triclinic C<sub>20</sub>H<sub>20</sub>S<sub>2</sub> [P-1], at 2 GPa by HISS → calculated minimum direct band gap 3.435 eV
monoclinic Ba<sub>2</sub>La<sub>2</sub>O<sub>5</sub> [P2<sub>1</sub>/c], -0.75% biaxial strain in the (001) plane by GGA-PBEsol → calculated minimum direct band gap 3.854 eV
orthorhombic barium disilicide, at 2 GPa by HSE → calculated minimum direct band gap 1.356 eV [experimental value: BaSi2 (Pnma): smallest direct gap = 1.39 eV (film, 500 nm, 295 K, direct absorption edge from photocurrent spectrum)]
monoclinic SrPb<sub>5</sub>Te<sub>6</sub> [C2/m] by DD-r²SCANH → calculated minimum direct band gap 1.609 eV
orthorhombic bismuth niobate [Cmc2<sub>1</sub>], +2% uniaxial strain along [100] by HSE → calculated minimum direct band gap 3.974 eV, energy relative to the unstrained structure 4.783 meV/atom, axial stress under uniaxial loading (tensile positive) 5.695 GPa [experimental value: BiNbO4 (P-1): optical gap = 3.36 eV (at an unstated temperature, by diffuse reflectance, on a polycrystal)]
tetragonal InAl<sub>4</sub>As<sub>4</sub>Sb [I-4m2] by HSE → calculated minimum direct band gap 1.639 eV
La2WO6 [Pmn21], -0.75% biaxial strain in the (001) plane by HISS → calculated minimum direct band gap 5.096 eV, hole effective mass (harmonic mean over directions) 2.474 mₑ
beta-Y<sub>2</sub>NCl<sub>3</sub>, -1.2% uniaxial strain along [010] by HSE → calculated minimum direct band gap 3.748 eV
monoclinic HfZrI<sub>4</sub>Cl<sub>2</sub> [C2], +1% biaxial strain in the (001) plane by r²SCAN+D3(BJ) (remark: doubtful: the gap is so narrow that the bands may be crossed or inverted) → calculated minimum direct band gap 0.210 eV
wurtzite mercury sulfide [P6<sub>3</sub>mc] by HSE06+D3(BJ) → calculated minimum direct band gap 0.532 eV, energy relative to the P3221 phase 7.64 meV/atom [experimental value: HgS (P3121): band gap = 2.0 eV (red form)]
tetragonal Cs<sub>2</sub>HfBr<sub>5</sub>I [I4mm], +1% biaxial strain in the (110) plane by sX-LDA → calculated minimum direct band gap 3.345 eV
monoclinic calcium metavanadate [C2/m], -2.4% biaxial strain in the (001) plane by DD-r²SCANH → calculated minimum direct band gap 5.483 eV
NaNbO3 [P4mm], +3.6% shear strain between [001] and [110] by RS-DDH → calculated minimum direct band gap 4.703 eV [experimental value: unstrained NaNbO3 (Pbcm): smallest direct gap = 4.45 eV (295 K, spectroscopic ellipsometry)]
zinc-blende MgSe [F-43m], +3.38% shear strain between [001] and [110] by mBEEF → calculated minimum direct band gap 3.679 eV [experimental value: unstrained MgSe (zinc blende, F-43m): band gap = 4.05 eV (300 K)]
monoclinic CaOF [C2/m], +2.4% biaxial strain in the (001) plane by PBEsol+D3(BJ)-ATM → calculated minimum direct band gap 4.090 eV
cubic neon [Im-3m] by HSE06+D3 → calculated minimum direct band gap 14.69 eV [experimental value: Ne (Fm-3m): band gap = 21.69 eV (experimental value quoted from Haensel et al.)]
trigonal GeSb<sub>4</sub>Se<sub>7</sub> [P-3m1] by HSE → calculated minimum direct band gap 0.371 eV
monoclinic In<sub>8</sub>AlGaP<sub>6</sub>Sb<sub>4</sub> [C2] by EV93 → calculated minimum direct band gap 0.405 eV
tetragonal BaMgSbH [P4/nmm] by SCAN+rVV10 → calculated minimum direct band gap 1.391 eV
trigonal MgCd<sub>5</sub>S<sub>4</sub>Te<sub>2</sub> [P3m1] by AM05 (remark: doubtful: the gap is so narrow that the bands may be crossed or inverted) → calculated minimum direct band gap 0.089 eV
orthorhombic SrCa<sub>2</sub>TeN<sub>4</sub> [Pmn2<sub>1</sub>] by TASK → calculated minimum direct band gap 3.311 eV
tetragonal Zn<sub>3</sub>S<sub>2</sub>Se [P-4m2] by HSE → calculated minimum direct band gap 2.873 eV, median optical transition energy 7.106 eV
Pb5CdSeTe5 [P3m1] by TPSSh → calculated minimum direct band gap 1.256 eV
orthorhombic copper(I) dicyanamide [Cmcm], -2% uniaxial strain along [001] by HSE06+D3 → calculated minimum direct band gap 4.139 eV
rhombohedral iridium(III) iodide [R-3] by HSE → calculated minimum direct band gap 2.449 eV
AlIn2Se3 [P1], +1.2% uniaxial strain along [010] by sX-LDA → calculated minimum direct band gap 1.352 eV
monoclinic silicon tetrabromide [C2/c], at 8 GPa by rVV10 → calculated minimum direct band gap 3.583 eV
AsSbSeTe<sub>2</sub>, 2D form by vdW-DF2 → calculated minimum direct band gap 0.723 eV
C2H6I5SeTa [Cmc21] by HSE06+D3(BJ) → calculated minimum direct band gap 1.980 eV, hole effective mass (harmonic mean over directions) 1.466 mₑ
Cs3K2AgSb2 [R-3m] by HSE → calculated minimum direct band gap 1.855 eV, hole effective mass (harmonic mean over directions) 1.171 mₑ
rhombohedral CdIn<sub>2</sub>SiO<sub>6</sub> [R3], +3% uniaxial strain along [0001] by evGW0@r²SCAN → calculated minimum direct band gap 2.857 eV
Cs2YScSe4 [P-3m1] by rSCAN → calculated minimum direct band gap 2.439 eV